DFT results

NbMnCo (Amm2); GGA-PBE; volume 13.0 Å³ per atom
Zr2TaMoC4 (C2/m), +3% biaxial strain in the (100) plane; PET-OMat-S (machine-learned potential); volume 12.3 Å³ per atom
Nb3AlC2 (P63/mmc); r²SCAN; volume 13.4 Å³ per atom
RbPbBr3 (Pm-3m, no. 221), 2 GPa; GGA-PBE; volume 39.5 Å³ per atom
MoSeTe (P63mc, no. 186); vdW-DF-cx; volume 22.7 Å³ per atom
ZrTaV2N4 (R-3m, no. 166); GGA-PBEsol; volume 9.8 Å³ per atom
Li2CaSi2O6 (R-3, no. 148); DFT-LDA; volume 11.2 Å³ per atom
Si8Ge7C (F-43m, no. 216); GFN1-xTB (tight binding); volume 21.3 Å³ per atom
CePbAl2O6 (R32); SevenNet-0 (machine-learned potential); volume 11.1 Å³ per atom
anatase HfO2; DFT-LDA; volume 13.5 Å³ per atom [experiment: HfO2 (P21/c): volume 11.53 Å³/atom (diffraction)]
Pb2Zn3S4Se (Imm2); PET-OMat-S (machine-learned potential); volume 26.1 Å³ per atom
Hf2VTiO8 (Pmm2); SevenNet-l3i5 (machine-learned potential); volume 10.7 Å³ per atom
Zn4Ta2O9 (P-3c1, no. 165), biaxial ε_∥ = -1%, (0001) plane; r²SCAN; volume 10.9 Å³ per atom
KCu4Se3 (P4/mmm, no. 123); GGA-PBEsol; volume 18.8 Å³ per atom
MgScGaO4 (R3m, no. 160), +4.5% [0001] uniaxial strain; PET-OMat-S (machine-learned potential); volume 11.9 Å³ per atom
Ta2O5 (Pmmn, no. 59), -0.75% [010] uniaxial strain; r²SCAN; volume 13.8 Å³ per atom [experiment: unstrained Ta2O5 (Pmmm): volume 12.73 Å³/atom (diffraction)]